First-principles data

Formula	Space group	Case	experimental value	Method	Remark	Result
WC-type TaN	-	(112̄0) surface plane, thickness t = 4.4 Å	-	r²SCAN	-	D(E) averaged from about 0.2 eV below to about 0.2 eV above E_F 0.924 states/eV per atom
PdNiSi₂	Pmc2₁	(010) surface plane, thickness t = 5.8 Å	-	GGA-PBEsol	-	D(E) averaged from about 0.2 eV below to about 0.2 eV above E_F 0.541 states/eV per atom
fluorite-type ScH₂	Fm3̄m	(110) surface plane, thickness t = 10.0 Å	-	GGA-PBEsol	-	D(E) averaged from about 0.2 eV below to about 0.2 eV above E_F 0.262 states/eV per atom
BaNi₂As₂	C2/m	-	-	GGA-PBEsol	-	D(E) averaged from about 0.2 eV below to about 0.2 eV above E_F 0.728 states/eV per atom
HfTiSe₂Te₂	Pm	atomically thin sheet, number of layers: 2	-	rev-vdW-DF2	-	D(E) averaged from about 0.2 eV below to about 0.2 eV above E_F 0.326 states/eV per atom
Cr₂SbTe	P6̄m2	(112̄0) surface plane, thickness t = 4.0 Å	-	GGA-PBEsol	-	D(E) averaged from about 0.2 eV below to about 0.2 eV above E_F 0.591 states/eV per atom; spin polarization near the Fermi level 10.85 %; highest spin moment of any atom 3.134 μB
CdI2-type NiTe₂	-	(101̄0) surface plane, thickness t = 16.6 Å	-	GGA-PBE	doubtful	D(E) averaged from about 0.2 eV below to about 0.2 eV above E_F 0.608 states/eV per atom
ZrC	-	(110)-oriented slab, t ≈ 8 Å, outermost Zr atoms replaced with Nb	-	GGA-PBEsol	-	D(E) averaged from about 0.2 eV below to about 0.2 eV above E_F 0.453 states/eV per atom
HfTaN₂	P6̄m2	(112̄0) surface plane, thickness t = 9.0 Å	-	DFT-LDA	-	D(E) averaged from about 0.2 eV below to about 0.2 eV above E_F 0.482 states/eV per atom
TiNbCN	P4/mmm	(110) surface plane, thickness t = 6.5 Å	-	r²SCAN	-	D(E) averaged from about 0.2 eV below to about 0.2 eV above E_F 0.374 states/eV per atom
auricupride (AuCu₃)	-	(111) surface plane, thickness t = 6.4 Å	-	r²SCAN	doubtful	D(E) averaged from about 0.2 eV below to about 0.2 eV above E_F 0.481 states/eV per atom
Zr₂NC	R3̄m	(112̄0) surface plane, thickness t = 8.2 Å	-	GGA-PBEsol	-	D(E) averaged from about 0.2 eV below to about 0.2 eV above E_F 0.265 states/eV per atom
2H-TaS2	P63/mmc	sheet, 2 layers	-	PBE+D3(BJ)	-	D(E) averaged from about 0.2 eV below to about 0.2 eV above E_F 0.737 states/eV per atom
Zr4CN3	C2/m	(010) surface, 6.4 Å film	-	GGA-PBE	-	D(E) averaged from about 0.2 eV below to about 0.2 eV above E_F 0.646 states/eV per atom
Heusler VMn2Al	Fm-3m	(110) surface, 8.2 Å film	-	DFT-LDA	doubtful	D(E) averaged from about 0.2 eV below to about 0.2 eV above E_F 0.972 states/eV per atom; spin polarization near the Fermi level -36.97 %; highest spin moment of any atom 2.531 μB
AgCu₂Al₃	P2/m	-	-	r²SCAN	-	D(E) averaged from about 0.2 eV below to about 0.2 eV above E_F 0.293 states/eV per atom
rhombohedral Sb	R3̄m	(0001) surface plane, thickness t = 18.4 Å	-	DFT-LDA	-	D(E) averaged from about 0.2 eV below to about 0.2 eV above E_F 0.122 states/eV per atom
GeSi2C2Sn	P3m1	-	-	GGA-PBEsol	-	D(E) averaged from about 0.2 eV below to about 0.2 eV above E_F 0.137 states/eV per atom
VNi₂	-	(001)-oriented slab, t ≈ 8 Å, outermost Ni atoms replaced with Pt	-	GGA-PBEsol	-	D(E) averaged from about 0.2 eV below to about 0.2 eV above E_F 1.071 states/eV per atom
TiCoNiSi₂	I4̄m2	(100) surface plane, thickness t = 5.4 Å	-	GGA-PBE	-	D(E) averaged from about 0.2 eV below to about 0.2 eV above E_F 1.171 states/eV per atom
TaHgS2	R-3m	(11-20) surface, 8.3 Å film	-	GGA-PBEsol	-	D(E) averaged from about 0.2 eV below to about 0.2 eV above E_F 0.234 states/eV per atom
LiFeAs	P4/nmm	-	-	revPBE	-	D(E) averaged from about 0.2 eV below to about 0.2 eV above E_F 0.580 states/eV per atom; spin polarization near the Fermi level -52.01 %; highest spin moment of any atom 0.429 μB
PtNiSi₂	Pmn2₁	(100) surface plane, thickness t = 3.5 Å	-	DFT-LDA	-	D(E) averaged from about 0.2 eV below to about 0.2 eV above E_F 0.682 states/eV per atom
AlWCN	P3m1	(112̄0) surface plane, thickness t = 7.8 Å	-	GGA-PBE	-	D(E) averaged from about 0.2 eV below to about 0.2 eV above E_F 0.333 states/eV per atom
B33 NiTi	-	-	-	GGA-PBE	-	D(E) averaged from about 0.2 eV below to about 0.2 eV above E_F 0.745 states/eV per atom; average Fermi velocity 1.966 10⁵ m/s
BaZrFe4P4	C2/m	(010) surface, 3.8 Å film	-	GGA-PBE	doubtful	D(E) averaged from about 0.2 eV below to about 0.2 eV above E_F 1.535 states/eV per atom
IrCo	R3̄m	(112̄0) surface plane, thickness t = 6.7 Å	-	GGA-PBE	not the ground state	D(E) averaged from about 0.2 eV below to about 0.2 eV above E_F 1.479 states/eV per atom; spin polarization near the Fermi level -15.54 %; highest spin moment of any atom 1.808 μB
SbNbSe₄	P2/m	atomically thin sheet, 1-layer-thick film	-	DFT-LDA	-	D(E) averaged from about 0.2 eV below to about 0.2 eV above E_F 0.216 states/eV per atom
WCrSi4	C2/m	(100) surface, 3.8 Å film	-	GGA-PBEsol	doubtful	D(E) averaged from about 0.2 eV below to about 0.2 eV above E_F 1.319 states/eV per atom
rocksalt InP	-	-	-	GGA-PBEsol	-	D(E) averaged from about 0.2 eV below to about 0.2 eV above E_F 0.519 states/eV per atom; average Fermi velocity 7.531 10⁵ m/s
KMnP	P4/nmm	-	ordered moment 3.96 μB (powder, for Mn, 12 K, neutron diffraction)	GGA-PBE	not the ground state	D(E) averaged from about 0.2 eV below to about 0.2 eV above E_F 0.745 states/eV per atom; spin polarization near the Fermi level -44.78 %; highest spin moment of any atom 1.796 μB
LaIrSi3	I4mm	-	-	GGA-PBE	-	D(E) averaged from about 0.2 eV below to about 0.2 eV above E_F 0.332 states/eV per atom